Simulation summary

Q: What does r²SCAN give for alpha-trigermanium tetranitride (biaxially strained by +1% in the (0001) plane) (remark: doubtful)?
A: The orientationally averaged effective hole mass (harmonic average) is 1.335 m_e.

Q: What does PET-MAD-S 1.6 (machine-learned potential) give for rock-salt HfC [Fm-3m]?
A: The enthalpy of formation is -1.12 eV atom⁻¹.
Measurements on HfC (Fm-3m) find a formation enthalpy of -227 kJ/mol (298 K, combustion calorimetry).

Task: estimate the PBEsol result for the indium aluminum antimonide InAl2Sb3 [P3m1, #156].
Answer: orientationally averaged effective hole mass (harmonic average) 0.142 m_e

Task: estimate the GW (G₀W₀@PBEsol) result for ScInO3 [P63/mmc].
Answer: computed electronic band gap 3.36 eV

Q: What does PET-OMat-S (machine-learned potential) give for the gallium aluminum phosphide GaAlP2 [P-4m2, #115]?
A: The enthalpy of formation is -0.52 eV atom⁻¹.

Task: estimate the LDA result for indium(II) selenide (InSe) [I4/mcm, #140].
Answer: average volume per atom 25.7 Å³/atom

Task: estimate the MACE-MPA-0 (machine-learned potential) result for the zinc silver bismuth oxide Zn2AgBiO4 [Pmc2_1, #26] (remark: without LO-TO splitting).
Answer: highest phonon wavenumber at q = 0 (without LO–TO splitting) 516 1/cm

Q: What does RPBE give for a 2D form of iron diiodide (FeI2)?
A: The density of electronic states g(E) within roughly 0.2 eV on either side of the Fermi level is 1.395 states/eV per atom, the spin polarization near E_F is -100 % and the largest single-site spin moment (m_max) is 3.314 μ_B.

Task: estimate the PBEsol result for MgScGaSnN4 [Pm].
Answer: average nearest-neighbor distance at the 4-coordinate Sc site 2.091 Å

Task: estimate the RPBE result for GeSiO4 [P21/c].
Answer: computed electronic band gap 2.85 eV

Q: What does PET-OMat-S (machine-learned potential) give for the yttrium scandium gallium nitride Y2Sc5GaN8 [P4/mmm, #123] (remark: without LO-TO splitting)?
A: The highest phonon wavenumber at q = 0 (without LO–TO splitting) is 624 1/cm.

Q: What does PET-MAD-S 1.6 (machine-learned potential) give for B2 CoGa [Pm-3m] (-0.8% uniaxial strain along [111])?
A: The ΔE vs. the undeformed cell is 0.643 meV per atom and the longitudinal stress in uniaxial tension (+) or compression (−) is -2.276 GPa.

Task: estimate the PBEsol result for the tungsten vanadium nitride WV3N4 [P-3m1, #164].
Answer: computed electronic band gap 0.00 eV

Task: estimate the r²SCAN result for Li6Mn2CoO6 [C2/c].
Answer: magnetic moment per atom 0.00 μB per atom

Q: What does PBEsol give for intermetallic Fe2CoAl [P4/mmm, #123] (applied [110]–[001] shear of +4.5%)?
A: The density of electronic states g(E) within roughly 0.2 eV on either side of the Fermi level is 0.928 states/eV per atom, the ⟨v_F⟩ is 2.446 10⁵ m/s, the spin polarization near E_F is -59.46 %, the largest single-site spin moment (m_max) is 1.946 μ_B, the ΔE vs. the undeformed cell is 9.810 meV per atom and the shear stress is 6.198 GPa.

Task: estimate the PET-OMat-S (machine-learned potential) result for WSiC2 [P3m1, #156] (+2.25% equibiaxial strain in (0001), other strain components zero).
Answer: ΔE vs. the undeformed cell 17.12 meV per atom and average in-plane stress (tensile positive) 9.349 GPa

Task: estimate the GFN1-xTB (tight binding) result for SiSn [P3m1, #156] (biaxially strained by -2% in the (11-20) plane).
Answer: average volume per atom 26.7 Å³/atom

Q: What does r²SCAN give for NiCu8Al3 [I-4m2]?
A: The density of electronic states g(E) within roughly 0.4 eV on either side of the Fermi level is 0.330 states/eV per atom.

Q: What does GFN1-xTB (tight binding) give for zinc-blende SiGe?
A: The longitudinal wave speed c_L in a polycrystal is 5.965 km/s, the transverse elastic wave velocity in the polycrystal is 3.292 km/s and the elastic-constant Debye temperature T_D is 383.2 K.

Task: estimate the PBEsol result for PbCaSb4O12 [P-31m, #162] (-1% [1-100] uniaxial strain).
Answer: computed electronic band gap 2.48 eV

Task: estimate the PBE result for intermetallic CoCu2 [Fm-3m, #225].
Answer: average volume per atom 14.1 Å³/atom

Task: estimate the HSE06@PBE result for Cs2Pb2Cl3Br3 [Cm, #8].
Answer: computed lowest direct band-gap energy E_dir 2.119 eV
In the lab, CsPbBr1.5Cl1.5 (alloy, Pnma) shows a band gap of 2.6 eV (diffuse reflectance).

Q: What does PBEsol give for the hafnium zirconium niobium nitride HfZrNb2N4 [P2/m, #10]?
A: The shortest Hf–neighbor distance in the first coordination shell is 2.208 Å and the first-shell Hf bond distance (max.) is 2.208 Å.

Q: What does LDA give for intermetallic Ir4CoCu4Al7 [Cmm2, #35] (biaxially strained by -1.5% in the (100) plane)?
A: The magnetic moment per atom is 0.12 μB per atom.